First-principles data

When MgSiAs2 (magnesium silicon arsenide) [Pna2_1] is calculated with SevenNet-l3i5 (machine-learned potential), the minimum optical phonon frequency ω_min at the Γ point (imaginary modes negative) is 55.23 cm⁻¹.
When cubic indium phosphide [F-43m] (ε_biax = +2% in the (001) plane) is calculated with SCAN, the minimum optical phonon frequency ω_min at the Γ point (imaginary modes negative) is 267.0 cm⁻¹.
We ran LDA on hcp ruthenium [P6_3/mmc] (ε_biax = +1% in the (0001) plane) and found that its minimum optical phonon frequency ω_min at the Γ point (imaginary modes negative) is 208.1 cm⁻¹.
We ran r2SCAN on a free-standing 2D crystal of BN (boron nitride) and found that its minimum optical phonon frequency ω_min at the Γ point (imaginary modes negative) is 828.8 cm⁻¹.
We ran Tersoff (force field) on ordered Si0.375Ge0.625 [P-43m] (ε_biax = +1% in the (001) plane) and found that its minimum optical phonon frequency ω_min at the Γ point (imaginary modes negative) is 167.6 cm⁻¹.
When CaF2 [Fm-3m] (+6.75% shear strain between [001] and [110]) is calculated with r2SCAN, the minimum optical phonon frequency ω_min at the Γ point (imaginary modes negative) is 229.4 cm⁻¹, the average electronic part of the relative permittivity is 2.193 and the directionally averaged long-wavelength refractive index is 1.481. When unstrained CaF2 (Fm-3m) is measured, the refractive index is 1.434 (at 589 nm). When unstrained CaF2 (fluorite, Fm-3m) is measured, the electronic permittivity is 2.05 (300 K, FT-IR reflectivity and transmittance with Lorentz fit).
We ran r2SCAN+D3(BJ)-ATM on In3GaAs3Sb [Amm2] and found that its minimum optical phonon frequency ω_min at the Γ point (imaginary modes negative) is 31.47 cm⁻¹.
When GaAlO3 [R32] is calculated with PBEsol, the minimum optical phonon frequency ω_min at the Γ point (imaginary modes negative) is 189.9 cm⁻¹, the average electronic part of the relative permittivity is 3.773, the directionally averaged long-wavelength refractive index is 1.942 and the optical anisotropy Δn (ne − no) is -0.026.
When LiCaGaAs2 [P3m1] is calculated with PBE+D3, the minimum optical phonon frequency ω_min at the Γ point (imaginary modes negative) is 80.09 cm⁻¹.
When Zr2PdNi [P4/mmm] is calculated with PET-OMat-S (machine-learned potential), the minimum optical phonon frequency ω_min at the Γ point (imaginary modes negative) is 38.44 cm⁻¹.
When Cd4SSe2Te [P3m1] is calculated with PET-OMat-S (machine-learned potential), the minimum optical phonon frequency ω_min at the Γ point (imaginary modes negative) is 26.65 cm⁻¹.
We ran PET-OMAD-S (machine-learned potential) on Mg2Cd2S3Se [Cmmm] (ε_biax = +2% in the (010) plane) and found that its minimum optical phonon frequency ω_min at the Γ point (imaginary modes negative) is 43.57 cm⁻¹.
We ran PET-OMat-S (machine-learned potential) on GeSi2P4 [P2_1/m] and found that its minimum optical phonon frequency ω_min at the Γ point (imaginary modes negative) is -115.7 cm⁻¹.
We ran PBEsol on MgPbS2 [Pmmn] (uniaxial [100] strain of -1%) and found that its minimum optical phonon frequency ω_min at the Γ point (imaginary modes negative) is -78.88 cm⁻¹, its average electronic part of the relative permittivity is 9.620 and its directionally averaged long-wavelength refractive index is 3.102.
When TiTaAl6 [C2/m] is calculated with PET-OMat-S (machine-learned potential), the minimum optical phonon frequency ω_min at the Γ point (imaginary modes negative) is 144.5 cm⁻¹.
When TiWNS [P-6m2] is calculated with PET-OMat-S (machine-learned potential), the minimum optical phonon frequency ω_min at the Γ point (imaginary modes negative) is 60.98 cm⁻¹.
We ran GFN1-xTB (tight binding) on SnGe4Si [C2] and found that its minimum optical phonon frequency ω_min at the Γ point (imaginary modes negative) is 42.60 cm⁻¹.
When MoAsBr [R3m] (at 2 GPa) is calculated with LDA, the minimum optical phonon frequency ω_min at the Γ point (imaginary modes negative) is 151.6 cm⁻¹.
When Cs2NaSbCl6 double perovskite [Fm-3m] is calculated with PBEsol, the minimum optical phonon frequency ω_min at the Γ point (imaginary modes negative) is -27.33 cm⁻¹, the average electronic part of the relative permittivity is 3.244, the directionally averaged long-wavelength refractive index is 1.801 and the optical anisotropy Δn (ne − no) is 0.000.
We ran SevenNet-l3i5 (machine-learned potential) on HfZn2 [Fd-3m] (on the lattice of HfW2) and found that its minimum optical phonon frequency ω_min at the Γ point (imaginary modes negative) is 56.58 cm⁻¹.
We ran PBEsol on AgIn [C2/m] (ε_biax = -1.2% in the (001) plane) and found that its minimum optical phonon frequency ω_min at the Γ point (imaginary modes negative) is 65.44 cm⁻¹.
When GeSi5 [Imm2] (at p = 6 GPa) is calculated with LDA, the minimum optical phonon frequency ω_min at the Γ point (imaginary modes negative) is 109.3 cm⁻¹.
We ran PBEsol on Ba2Ag2PSb [P-6m2] and found that its minimum optical phonon frequency ω_min at the Γ point (imaginary modes negative) is 54.97 cm⁻¹.
We ran r2SCAN+rVV10 on WMo3O12 [Pm] (+2.4% biaxial strain in the (001) plane) and found that its minimum optical phonon frequency ω_min at the Γ point (imaginary modes negative) is 51.48 cm⁻¹.